[GGA-PBE] strontianite (SrCO3) (Pnma), on the lattice of CaCO3: average distance from each atom to its closest neighbor = 1.517 Å, Sr-site bond length averaged over the 6 nearest neighbours = 2.445 Å
[GGA-PBE] rhombohedral Nb₃Mo₃Co₇ intermetallic (R3m): average volume per atom = 13 Å³/atom
[GGA-PBEsol] delafossite CuAlO2 (R-3m), +1.6% biaxial strain in the (0001) plane (remark: without LO-TO splitting): highest phonon wavenumber at q = 0 (without LO–TO splitting) = 744 cm-1; vs experimental value: unstrained CuAlO2 (delafossite, R-3m): highest zone-centre phonon = 767 cm⁻¹ (powder, Raman spectroscopy)
[PBE0@PBE] SnGe2Si3N8 (Pm), +1.2% biaxial strain in the (001) plane: theoretical band gap = 4.6 eV
[r²SCAN] monoclinic PdNi₇Ge₄Si₄ (Pm), +1.5% biaxial strain in the (001) plane: theoretical band gap = 0.0 eV
[PET-MAD-S 1.6 (machine-learned potential)] hexagonal gold beryllium antimonide AuBeSb (P6₃mc): bulk modulus B0 = 70 GPa
[GGA-PBE] orthorhombic thulium chromium iron boride Tm₂CrFeB₄ (Pmmn): formation energy per atom = -0.3 eV/atom
[PBE+D3(BJ)] tetragonal lead tin oxide PbSnO₂ (P4mm): theoretical band gap = 0.6 eV
[GGA-PBE] monoclinic ordered W₀.₈₇₅Mo₀.₁₂₅ (C2/m), +1.6% uniaxial strain along [010], other dimensions held: theoretical band gap = 0.0 eV
[DFT-LDA] trigonal Ta₆CN₂ (P312), -1.2% uniaxial strain along [0001]: electronic density of states near the Fermi level (within about 0.2 eV) = 0.290 states/eV per atom, strain-induced change in total energy = 2.495 meV atom⁻¹, σ (uniaxial, tension positive) = -5.111 GPa
[GGA-PBEsol] rhombohedral lithium bismuthate (R3): average volume per atom = 13 Å³/atom
[GGA-PBE] orthorhombic CuFeCoAu intermetallic (Pmm2), +1.6% biaxial strain in the (001) plane: average volume per atom = 14 Å³/atom
[AM05] rhombohedral silver copper chloride AgCuCl₂ (R3m), at 3 GPa: average volume per atom = 20 Å³/atom
[GGA-PBEsol] orthorhombic indium gallium antimonide InGa₆Sb₇ (Imm2), -0.75% uniaxial strain along [010]: d_max from Sb to its first coordination shell = 2.799 Å, mean strain normal to the load axis = 0.190 %
[PBE+D3(BJ)] orthorhombic tin monoxide (Cmc2₁), at 1 GPa: directionally averaged hole effective mass (harmonic mean) = 0.917 mₑ
[PET-MAD-S 1.6 (machine-learned potential)] rhombohedral ordered LiCl₀.₅I₀.₅ (R3̄m): average volume per atom = 22 Å³/atom